Calculated properties

When monoclinic Sn₃Ge₂Si (Cm) is calculated with LDA (remark: doubtful: it includes the strain energy of another functional's geometry), the formation energy per atom is 0.1 eV/atom.

When monoclinic PbSnGe₂ (Cm) is calculated with PET-OMat-S (machine-learned potential), the frequency of the lowest Γ-point optical mode (negative values denote imaginary frequencies) is 23.74 cm-1.

We ran PBEsol on cubic Sc₂CoLi (Fm3̄m) and found that its formation energy per atom is -0.2 eV/atom.

When Sc2ZrN2S2 (P-6m2) is calculated with LDA, the hole effective mass (harmonic mean over directions) is 0.222 m₀.

When trigonal ordered W₀.₅Mo₀.₅S₁.₅Te₀.₅ (P3m1) (+1% biaxial strain in the (0001) plane) is calculated with GW (G0W0@LDA), the calculated band gap is 0.9 eV.

We ran PBEsol on orthorhombic AlIn₂Sb₃ (Imm2) and found that its crystal density is 5.274 g/cc, its avg. NN distance rNN is 2.716 Å, its unit cell dimension a is 4.526 Å, its b is 13.55 Å, its unit cell dimension c is 6.386 Å and its mean bond length between the Sb site and its 4 nearest neighbours is 2.769 Å.

When tetragonal SnCdCu₂O₄ (I4mm) is calculated with MS2, the DOS near EF (about ±0.2 eV) is 0.378 states/eV per atom.

We ran GW (G0W0@PBE) on zhangpeishanite (BaFCl) and found that its calculated lowest direct band-gap energy E_dir is 8.042 eV.

We ran PBE+D3(BJ) on rhombohedral Mo₂Ta₂O₁₁ (R3̄m) (+2.25% uniaxial strain along [11-20]) and found that its mean atomic volume is 16 Å3/atom.

When rhombohedral CuFe (R3̄m) is calculated with WC, the net magnetic moment μ is 1.2 μB/atom. Experimentally, CuFe (alloy, Fm-3m) has a saturation moment per atom of 1.162 μB (0 K, saturation magnetization).

We ran PBEsol on hexagonal VCrS₄ (P6̄m2) and found that its net magnetic moment μ is 0.0 μB/atom.

We ran PBE on monoclinic MnMgOS (Cm) (+3.6% uniaxial strain along [100], other dimensions held) and found that its net magnetic moment μ is 0.0 μB/atom.

We ran LDA+U on cubic strontium cobaltite and found that its calculated band gap is 0.0 eV.

We ran PBE on Ir2GeSi (P21/m) and found that its mean atomic volume is 15 Å3/atom.

We ran HSE06 on cubic hafnium dioxide (Fm3̄m) and found that its calculated band gap is 5.5 eV. In experiments on HfO2 (phase not stated), the band gap is 5.8 eV.

When CdHgZnS3 (P3m1) (-3.6% biaxial strain in the (0001) plane, other dimensions held) is calculated with PBEsol, the frequency of the lowest Γ-point optical mode (negative values denote imaginary frequencies) is 16.04 cm-1.

When W (Im-3m) is calculated with PBE, the DOS near EF (about ±0.2 eV) is 0.460 states/eV per atom, the mean Fermi velocity ⟨vF⟩ is 8.001 10⁵ m/s, the isotropic shear modulus μ (Hill approximation) is 148.7 GPa, the Young's modulus (Voigt–Reuss–Hill average) is 383.7 GPa, the elastic stiffness c11 is 514.0 GPa and the elastic stiffness c12 is 200.1 GPa. Experiment gives it a shear modulus of 160 GPa (bcc, polycrystal), a Young's modulus of 406 GPa (bcc, 298 K), a C11 of 501 GPa (bcc) and a C12 of 199 GPa (single crystal, 298 K).

We ran r2SCAN on orthorhombic Al₃YLa₂O₉ (Cmmm) and found that its hole effective mass (harmonic mean over directions) is 0.865 m₀.

When cubic Re₂MoTi (Fm3̄m) is calculated with PBE, the formation energy per atom is -0.3 eV/atom.

When orthorhombic NbTaO₅ (Pmn2₁) (+3% biaxial strain in the (001) plane) is calculated with PBEsol, the electron effective mass m* is 0.70 m₀.

We ran PBE0@PBE on tetragonal SnMgO₂ (P4mm) and found that its calculated band gap is 2.9 eV.

When monoclinic GaMnLi₂O₄ (C2) is calculated with PBE+U, the formation energy per atom is -2.2 eV/atom.

When a two-dimensional crystal of InSbTe₃ is calculated with PBEsol, the avg. NN distance rNN is 2.961 Å, the vertical distance between the top and bottom atoms is 7.056 Å, the unit cell dimension a is 4.245 Å and the mean distance between the Te site and its first-shell neighbors is 3.024 Å.

We ran PBEsol on trigonal Sr₃GeS (P3m1) and found that its mean atomic volume is 34 Å3/atom.

We ran RPBE on β-silicon nitride (P6₃/m) (at 20 GPa) and found that its calculated lowest direct band-gap energy E_dir is 4.780 eV. Experimentally, Si3N4 (γ, spinel, Fd-3m) at ambient pressure has a band gap of 5.05 eV (direct).

When tetragonal Ni₂EuGe₂ (I4/mmm) (-1% uniaxial strain along [110]) is calculated with PBE, the mean atomic volume is 17 Å3/atom.

When a two-dimensional crystal of Ti₂HfSe₆ (+1.2% uniaxial strain in its plane, at right angles to a shortest lattice vector) is calculated with PBE, the E_vac − EF is 5.2 eV.

When bromellite (beryllia) is calculated with PBEsol, the static k value is 7. In experiments on BeO (P63mc), the static permittivity is 6.9 (ceramic, at 1 MHz).

We ran MACE-MPA-0+D3(BJ) (machine-learned potential) on monoclinic In₂CuAuO₄ (C2/m) and found that its B0 is 108 GPa.

We ran PBE on tetragonal PtCoRuSi₆ (I4mm) and found that its mean atomic volume is 15 Å3/atom.

When trigonal CoCuMo₂ (P3m1) is calculated with r2SCAN, the net magnetic moment μ is 0.4 μB/atom.

We ran PBE on rhombohedral zirconium orthosilicate (R3̄m) and found that its unit cell dimension a is 5.547 Å, its unit cell dimension c is 30.93 Å, its crystal density is 2.216 g/cc, its avg. NN distance rNN is 1.756 Å, its shortest Zr–X distance (X in the first shell) is 1.909 Å and its largest Zr–ligand distance in the first coordination shell is 2.005 Å. When ZrSiO4 (zircon, I41/amd) is measured, the density is 4.6 g/cm³ (natural zircon sand grains).